At the r²SCAN level, a (010) slab of Ti-Ru compound Ti3Ru in Immm, #71 shows a surface formation energy of 2.22 J/m^2.
According to HSE06, KBi5S8 (potassium bismuth sulfide) in C2/m, #12 has an average volume per atom of 29.0 Å³/atom.
In experiments on InTe (I4/mcm), the bulk modulus is 28.7 GPa (high-pressure diffraction). According to r2SCAN+rVV10, tetragonal InTe has a bulk modulus of 26 GPa.
At the r²SCAN level, B6 Ba8 N12 Sr1 in Pm-3m, #221 shows an average volume per atom of 18.8 Å³/atom.
According to r²SCAN, the Mn-Pd compound Mn2Pd3 in I4/mmm, #139 has a bulk modulus of 147 GPa.
At the r²SCAN level, Mn3Co2RuAs3 (manganese cobalt ruthenium arsenide) in Amm2, #38 shows a bulk modulus of 133 GPa.
At the HSE06 level, BaSrMgTeO6 in F-43m shows a theoretical minimum direct band gap of 4.18 eV.
According to r²SCAN, FeCrO3 (iron chromium oxide) in R3c, #161 has a magnetic moment per atom of 0.00 Bohr magnetons per atom.
At the HSE06 level, Li2Cd3O4 (lithium cadmium oxide) in C2/m, #12 shows a theoretical minimum direct band gap of 1.94 eV.
At the the relaxation of a second structure type (r2SCAN+rVV10) level, rock-salt LaSb shows a theoretical Kohn–Sham gap change on transformation to the zincblende phase of 1.47 eV and a volume difference of the zinc-blende polymorph relative to the original structure of 36.3 %.
According to a photovoltaic cell's simulation (drift-diffusion, with HSE06's gap and AMSET on r2SCAN's bands), As1 Se2 in P21, #4 has a η_cell under solar irradiation of 13.7 %, a solar cell fill factor in sunlight of 75 %, a short-circuit current per unit incident power under solar illumination of 287 mA/W and an open-circuit photovoltage under sunlight of 0.64 V.
According to r2SCAN+U+rVV10, Cs3CoBr5 in Pnma has a magnetic moment per atom of 0.00 Bohr magnetons per atom.
Experimentally, YB6 (Pm-3m) has a bulk modulus of 165.9 GPa (cubic CaB6-type, 300 K, synchrotron X-ray diffraction in diamond anvil cell). At the r²SCAN level, YB6 (yttrium boride) in Pm-3m, #221 shows a bulk modulus of 180 GPa.
At the PBEsol level, C1 Cr2 La1 Si2 in P4/mmm, #123 shows a heat of formation of -0.49 eV atom⁻¹.
According to r²SCAN, a (100) slab of Li3PaSe4 (lithium protactinium selenide) in P2/c, #13 has a surface formation energy of 0.35 J/m^2.
At the r²SCAN level, BaLa8CoSi6O26 in P3 shows an average volume per atom of 13.8 Å³/atom.
According to r²SCAN, Ba1 O9 Te4 in C2/c, #15 has a bulk modulus of 34 GPa.
At the HSE06 level, Ra3La(CN2)2F5 in Cm shows a magnetic moment per atom of 0.00 Bohr magnetons per atom.
At the HSE06 level, NaIrF5 (sodium iridium fluoride) in C2/c, #15 shows a theoretical minimum direct band gap of 2.37 eV.
According to r²SCAN, As1 F1 Sr1 Zn1 in P4/nmm, #129 has a bulk modulus of 60 GPa.
According to r2SCAN+U, Mn5V4O12 in C2/c has a bulk modulus of 168 GPa.
According to HSE06+D3, C13H7NF4 in P-1, #2 has a theoretical bandgap energy of 3.35 eV.
According to r²SCAN, orthorhombic Ca3AsN has an elastic shear modulus of 50 GPa and a tensile modulus of 119 GPa.
At the r2SCAN+rVV10 level, Sn2Te3 (tin telluride) in R-3m, #166 shows a density of 6.50 g/cc, an energy above the convex hull of competing phases of 0 meV per atom, an E_coh per atom of 3.12 eV atom⁻¹ and a density of states at the Fermi energy of 0.45 per eV per atom.